First-principles data

formula & symmetry & system & observed & theory & cell volume per atom [Å³ per atom] \\
\hline
Zr2TiVAs2 & Immm & - & - & DFT (PBEsol) & 17 \\
Cd$_{3}$Se$_{2}$Te & No. 156 & - & - & r2SCAN-L & 31 \\
Nb$_{10}$CrRe & No. 139 & - & - & DFT (PBEsol) & 17 \\
cubic Laves phase TaCr$_{2}$ & - & +2.25% biaxial strain in the (111) plane & unstrained TaCr2 (P63/mmc): volume = 14.11 Å³/atom (diffraction) & r2SCAN meta-GGA & 14 \\
AlIn$_{3}$N$_{2}$PAs & No. 1 & - & - & HSE06 hybrid DFT & 19 \\
MgAg$_{2}$SiTe$_{4}$ & No. 121 & -2% biaxial strain in the (100) plane & - & HSE06 hybrid DFT & 31 \\
Na$_{2}$Li$_{2}$CaP$_{2}$ & No. 166 & -1.6% uniaxial strain along [1-100] & - & DFT (PBEsol) & 19 \\
Ti3Ag2Ga & P4/mmm & - & - & r2SCAN meta-GGA & 16 \\
LaZrAu$_{2}$Ge$_{2}$ & No. 164 & - & - & optPBE-vdW & 22 \\
Ti$_{3}$MoC$_{2}$N$_{2}$ & No. 99 & - & - & DFT (PBEsol) & 10 \\
CuS & No. 216 & - & CuS (P63/mmc): volume = 17.04 Å³/atom (diffraction) & DFT (PBEsol) & 17 \\
CaYC$_{4}$ & No. 65 & +1% uniaxial strain along [001] & - & r2SCAN+D3(BJ) & 14 \\